DFT results

Measurements on unstrained SrTiO3 (perovskite, Pm-3m) find a band gap of 3.3 eV. We ran LDA (VWN) on cubic SrTiO₃ (space group Pm3̄m, No. 221) (+1.2% biaxial strain in the (111) plane) and found that its calculated E_gap is 1.7 eV. When Cs2InH5 (space group P4/mmm) (-1% uniaxial strain along [110]) is calculated with BLYP, the direction-averaged hole mass mh (harmonic mean) is 0.855 m_0. We ran rVV10 on InAlTeSe₂ (space group Cm, No. 8) and found that its ρ is 4.910 g/cm³, its mean nearest-neighbour (NN) spacing is 2.541 Å, its unit-cell parameter a is 21.05 Å, its unit-cell parameter b is 4.111 Å, its c-axis lattice parameter is 6.679 Å and its conventional unit cell angle β is 90.05 deg. We ran PET-OMat-S (machine-learned potential) on TiPd2Ag4 (space group C2/m) (+0.5% uniaxial strain along [010]) and found that its atomic volume is 17 Å³/atom. When In3AlP3As (space group P3m1) (-2.25% biaxial strain in the (0001) plane) is calculated with DD-r2SCANH, the calculated E_gap is 1.4 eV. When Mn₅Fe (space group Cm, No. 8) (-0.8% biaxial strain in the (100) plane) is calculated with DFT (r2SCAN), the DOS within ~0.2 eV of EF is 1.160 states/eV per atom, the elastic strain energy is 2.267 meV atom⁻¹ and the average of the two in-plane principal stresses (tension taken as positive) is -4.460 GPa. We ran DFT (PBEsol) on InRhCo₂C (space group P4/mmm, No. 123) and found that its DOS within ~0.2 eV of EF is 0.510 states/eV per atom. We ran hybrid DFT (HSE06) on LaFeSi₃ (space group I4mm, No. 107) (-4.5% uniaxial strain along [110], other dimensions held) and found that its DOS within ~0.2 eV of EF is 0.309 states/eV per atom. In the lab, SnAu (B8_1, P63/mmc) shows a band gap of 0 eV (a metal, no gap). When SnAu (space group Pm-3m) is calculated with HSE12, the calculated E_gap is 0.0 eV. We ran DFT (PBEsol) on Ga₇P₅Sb₂ (space group R3m, No. 160) (+1.5% biaxial strain in the (10-10) plane, other dimensions held) and found that its calculated E_gap is 0.0 eV. When Pb7STe6 (space group R-3m) is calculated with PET-OMAD-S (machine-learned potential), the elastic tensor component C44 is 41.23 GPa, the Hill-averaged Poisson ratio is 0.294, the aggregate compressional wave velocity VP is 2.918 km/s, the polycrystalline transverse sound velocity is 1.577 km/s and the θD from elastic constants is 164.7 K. When Co₃CuAl₃ (space group R3m, No. 160) (+3% uniaxial strain along [0001], other dimensions held) is calculated with DFT (r2SCAN), the DOS within ~0.2 eV of EF is 0.572 states/eV per atom, the spin polarisation near the Fermi level is -48.06 % and the highest spin moment of any atom is 2.013 μB.